delafossite CuRhO2: theory against experiment

Band gap: calculated: an optimally tuned hybrid with spin-orbit coupling 2.30 eV; hybrid DFT (HSE06) 2.25 eV; revTPSS 0.79 eV; PW91 0.70 eV; PBE+rVV10L 0.66 eV; DFT (r2SCAN) 0.99 eV; RPBE 0.72 eV; DFT-PBEsol 0.64 eV; GW (G₀W₀@PBE) 1.41 eV; optB88-vdW 0.68 eV; AM05 0.63 eV; DFT (LDA) 0.66 eV; LDA (VWN) 0.62 eV; DFT-PBE 0.65 eV | experiment: 1.9 eV (optical gap, roughly, at an unstated temperature, by diffuse reflectance, on a powder)
Lattice constant a: calculated: DFT (r2SCAN) 3.089 Å; DFT-PBE 3.122 Å; DFT-PBEsol 3.071 Å | experiment: 3.082 Å (powder X-ray diffraction at room temperature); 3.08 Å; 3.075 Å (CsCl2I type)
Volume: calculated: DFT (r2SCAN) 11.7 Å³/atom; hybrid DFT (HSE06) 11.65 Å³/atom; SevenNet-l3i5 (machine-learned potential) 12.16 Å³/atom; WC 11.62 Å³/atom; r²SCANh 11.61 Å³/atom; MACE-MPA-0 (machine-learned potential) 12.26 Å³/atom; SevenNet-0 (machine-learned potential) 12.2 Å³/atom; PW91 12.07 Å³/atom; PET-OMAD-S (machine-learned potential) 11.51 Å³/atom; r²SCAN+rVV10 11.58 Å³/atom; PET-MAD-S 1.6 (machine-learned potential) 11.7 Å³/atom; DFT-PBE 12.07 Å³/atom; PET-OMat-S (machine-learned potential) 11.99 Å³/atom; DFT-PBEsol 11.54 Å³/atom | experiment: 11.71 Å³/atom (diffraction)
Lattice constant c: calculated: DFT-PBEsol 16.95 Å; DFT-PBE 17.15 Å; DFT (r2SCAN) 17.07 Å | experiment: 17.09 Å; 17.094 Å (powder X-ray diffraction at room temperature); 17.165 Å (diffraction)